Cs2Hg3Te4 (space group P42/mbc, No. 135) was studied in r2SCAN+rVV10, where its enthalpy of formation equals -0.60 eV atom⁻¹. Within DFT-r2SCAN, BaSr2RhO5 (space group Immm, No. 71) is found to have a calculated direct gap E_g^dir of 0.27 eV. Within DFT-r2SCAN, Ce2O2(CN2) (space group P-3m1, No. 164) is found to have a density of 5.21 g/cm3, a decomposition energy (negative if stable) of -46 meV per atom and a cohesive energy E_c of 6.68 eV atom⁻¹. Within DFT-r2SCAN, Sr2MgH6 (space group P-3m1) is found to have an atomic volume of 12.1 A^3/atom. MnRuO4 (space group I41/a, No. 88) was studied in r2SCAN+U, where its density equals 6.12 g/cm3 and its decomposition energy (negative if stable) equals -5 meV per atom. WMn3B4 (space group Cm, No. 8) was studied in DFT-r2SCAN, where its maximum local moment m_max equals 2.52 μB, its magnetisation μ_0M equals 1.15 T, its modulus of the electron spin polarization P(E_F) equals 20 % and its ferromagnetic stabilization energy relative to the lowest competing magnetic order equals 65 meV per magnetic atom. BaAgP (space group P-6m2, No. 187) was studied in DFT-HSE06, where its enthalpy of formation equals -0.82 eV atom⁻¹. potassium manganese chloride (space group Imma, No. 74) was studied in r2SCAN+rVV10, where its maximum local moment m_max equals 4.37 μB, its magnetisation μ_0M equals 0.00 T and its ferromagnetic stabilization energy relative to the lowest competing magnetic order equals -69 meV per magnetic atom. When KMnCl3 (α, Pnma) is measured, the ordered moment is 4.6 μB (for Mn). BaTe (space group Pm-3m) was studied in HSEsol, where its enthalpy of formation equals -1.91 eV atom⁻¹. Measurements on BaTe (Fm-3m) find a formation enthalpy of -269.6 kJ/mol. vanadium(III) fluoride (space group R-3c, No. 167) was studied in HSE06+D3, where its enthalpy of formation equals -3.27 eV atom⁻¹. When it is measured, the formation enthalpy is -1263 kJ/mol (quoted experimental enthalpy). Within DFT-r2SCAN, cubic strontium molybdate(IV) (space group Pm-3m, No. 221) is found to have an enthalpy of formation of -2.64 eV atom⁻¹. When SrMoO3 (Pm-3m) is measured, the formation enthalpy is -306 kcal/mol (298 K). Tl3WO3F3 (space group P21, No. 4) was studied in r2SCAN+rVV10, where its atomic volume equals 17.8 A^3/atom. CrNiP2 (space group P21/m, No. 11) was studied in DFT-r2SCAN, where its atomic volume equals 12.2 A^3/atom. lithium arsenide (space group P63/mmc, No. 194) was studied in DFT-HSE06, where its calculated energy gap equals 1.17 eV. Within DFT-HSE06, KNiRuO4 (space group Pm, No. 6) is found to have an atomic volume of 13.9 A^3/atom. Ra2AuBi (space group Fm-3m, No. 225) was studied in r2SCAN+rVV10, where its modulus of rigidity equals 16 GPa and its E equals 42 GPa.